| formula | system | experimental value | functional | calculated band gap E_g [eV] |
|---|---|---|---|---|
| CdI2-type cobaltous bromide | at the r2SCAN+U+rVV10 geometry | CoBr2 (P-3m1): band gap = 3.0 eV (film, 1 layer, scanning tunnelling spectroscopy) | PBE0 | 4.3 |